Simulation summary

Task: estimate the revPBE result for PtAu in P-6m2, #187.
Answer: cell volume per atom 17 Å³ per atom

Task: estimate the DFT-PBE result for WTiO4 in Cmmm, #65 (under uniaxial strain of -2% in the [100] direction).
Answer: cell volume per atom 11 Å³ per atom

Q: What does GFN1-xTB (tight binding) give for hcp platinum in P63/mmc, #194 (remark: doubtful: it relaxed to a cell whose proportions differ from the given one's by over 8%)?
A: The cell volume per atom is 18 Å³ per atom.
Measurements on Pt (Fm-3m) find a volume of 15.08 Å³/atom (diffraction).

Task: estimate the PBE+U result for CoNiSnO4 in Imma, #74.
Answer: cell volume per atom 12 Å³ per atom